Within LDA, Ni3Sn2Bi2 (space group C2/m) is found to have an electronic DOS in a window of about ±0.2 eV centered on the Fermi energy of 0.456 states/eV per atom.
3C-SiC (space group F-43m) (+1% biaxial strain in the (111) plane, other dimensions held) was studied in Tersoff (force field), where its total energy per atom referenced to zero strain equals 3.808 meV atom⁻¹ and its mean biaxial stress (tension positive) equals 5.920 GPa.
Measurements on unstrained SiO2 (P3221) find a highest zone-centre phonon of 1157 cm⁻¹ (1.5 K, infrared reflectivity fit). α-quartz silica (-0.5% biaxial strain parallel to (0001)) was studied in Vashishta (force field) (remark: without LO-TO splitting), where its ω_max(Γ) equals 582 1/cm.
Within PBE, BYNO (Ba2YNbO6) (space group Fm-3m) (-0.75% biaxial strain parallel to (110)) is found to have a lowest zone-center optical phonon frequency (negative if imaginary) of -96.05 1/cm, a direction-averaged optical dielectric constant of 4.803 and a long-wavelength index of refraction (isotropic average) of 2.192.
SiGe7 (space group P3m1) was studied in Tersoff (force field), where its atomic volume equals 22.3 Å3/atom.
Within PBEsol, AgCuNiSn (space group F-43m) is found to have a formation enthalpy of 0.03 eV atom⁻¹.
P4SeS5 (space group Cm) (pressurized to 1 GPa) was studied in PET-MAD-S 1.6+D3(BJ) (machine-learned potential), where its atomic volume equals 19.7 Å3/atom.
Within PBEsol, TaNbC2 (space group R-3m) (pressurized to 6 GPa) is found to have an electronic DOS in a window of about ±0.2 eV centered on the Fermi energy of 0.330 states/eV per atom and a mean Fermi velocity ⟨vF⟩ of 7.788 10⁵ m/s.
In the lab, PbZrO3 (Pbam) shows a density of 8.3 g/cm³. Within PBEsol, lead zirconate (PbZrO3) (space group Pnma) is found to have an a-axis length of 5.828 angstrom, a b-axis lattice constant of 8.219 angstrom, a cell length c of 5.809 angstrom, a ρ of 8.270 g cm⁻³ and a nearest-neighbor distance averaged over all atoms of 2.184 angstrom.
YTaAg3Ga3 (space group P-4m2) (+1% biaxial strain in the (110) plane) was studied in PET-OMAD-S (machine-learned potential), where its atomic volume equals 18.0 Å3/atom.
Within PBE, TaVCo4 (space group F-43m) (in the unit cell of TaNbCo4) is found to have an electronic DOS in a window of about ±0.2 eV centered on the Fermi energy of 1.754 states/eV per atom and a spin polarisation near the Fermi level of -10.33 %.
WV3As4 (space group P-3m1) was studied in PBEsol, where its atomic volume equals 15.0 Å3/atom.
antiperovskite Fe3AlC was studied in r2SCAN, where its electronic DOS in a window of about ±0.2 eV centered on the Fermi energy equals 0.732 states/eV per atom, its spin polarisation near the Fermi level equals -29.06 % and its maximum local spin moment equals 1.916 μ_B.
In the lab, SnSe (Pnma) shows a formation enthalpy of -88.7 kJ/mol (298.15 K). tin selenide (SnSe) (space group F-43m) was studied in LDA, where its formation enthalpy equals -0.07 eV atom⁻¹.
NaO4I (space group I41/a) (+2.4% [110] uniaxial strain, lateral dimensions fixed) was studied in LDA, where its lowest zone-center optical phonon frequency (negative if imaginary) equals 93.87 1/cm.
Experiment gives unstrained WS2 (P63/mmc) a smallest direct gap of 2.0 eV (300 K, A exciton transition energy, exciton binding not added). tungsten disulfide (WS2) (space group P63/mmc) (uniaxial [1-100] strain of +1.5%) was studied in HSE06, where its calculated minimum direct energy gap equals 2.232 eV.
A two-dimensional crystal of zinc sulfide (ZnS) was studied in LAK, where its valence band maximum below the vacuum level equals 6.30 eV.
Mg5S4Se (space group R3m) was studied in MACE-MPA-0 (machine-learned potential), where its stiffness matrix element C44 equals 16.27 GPa.
hcp copper (space group P63/mmc) (-0.8% biaxial strain parallel to (0001)) was studied in PBE+D3(BJ) (remark: doubtful), where its mean biaxial stress (tension positive) equals -2.200 GPa.
Within AM05, palladium hydride (PdH) (space group Fm-3m) (+0.8% biaxial strain parallel to (001)) is found to have an electronic DOS in a window of about ±0.2 eV centered on the Fermi energy of 0.241 states/eV per atom and a mean Fermi velocity ⟨vF⟩ of 7.574 10⁵ m/s.
InGaAlP3 (space group Cm) (pressurized to 2 GPa) was studied in PBE (remark: without LO-TO splitting), where its ω_max(Γ) equals 428 1/cm.
Within PBEsol, Pt2SiGe (space group Pmc21) is found to have a calculated band gap of 0.00 eV.
Experimentally, CsPb2Br5 (I4/mcm) has an optical gap of 3.26 eV (tetragonal, powder, UV-visible absorption spectroscopy). Within LDA, tetragonal CsPb2Br5 (space group I4/mcm) is found to have a calculated band gap of 2.89 eV.
Within LDA, SnSi3C4 (space group P-43m) (uniaxial [111] strain of -2.4%) is found to have an a-axis length of 4.467 angstrom, a ρ of 4.680 g cm⁻³, a nearest-neighbor distance averaged over all atoms of 1.900 angstrom, a shortest Si–neighbor distance in the first coordination shell of 1.872 angstrom, a longest Si–X distance (X = first-shell neighbor) of 1.900 angstrom and a strain averaged over the two transverse directions of 0.352 %.
Within PBEsol, MoSn2 (space group P6222) is found to have an atomic volume of 19.1 Å3/atom.
Experiment gives unstrained CdTe (F-43m) a volume of 34.01 Å³/atom (diffraction). Within PET-OMat-S+D3(BJ) (machine-learned potential), cubic cadmium telluride (uniaxial [110] strain of +1.2%) is found to have an atomic volume of 34.8 Å3/atom.
Al4Te2SeS (space group P3m1) (on the lattice of Ga4Te2SeS) was studied in PBEsol0, where its calculated band gap equals 1.99 eV.
Within LDA, Ba2ZrTiO6 (space group Fm-3m) (pressurized to 10 GPa) is found to have a me* of 0.56 m0.
Within r2SCAN, Mo4GaSe8 (space group F-43m) is found to have a net spin moment of 0.08 Bohr magnetons per atom.
Within PBEsol, Ir2Co5Ni (space group C2/m) (-0.8% uniaxial strain along [100]) is found to have an atomic volume of 11.4 Å3/atom.
Within PBE, GaTaCGe (space group P3m1) (-2% biaxial strain in the (0001) plane) is found to have a (0001) out-of-plane strain of 1.189 %.
Measurements on unstrained K2SiF6 (Fm-3m) find an optical gap of 9.6 eV (powder, 7.3 K, exciton peak in synchrotron VUV luminescence excitation spectrum). potassium hexafluorosilicate (K2SiF6) (space group Fm-3m) (-0.5% biaxial strain parallel to (111)) was studied in HSE06@PBE, where its calculated minimum direct energy gap equals 10.47 eV.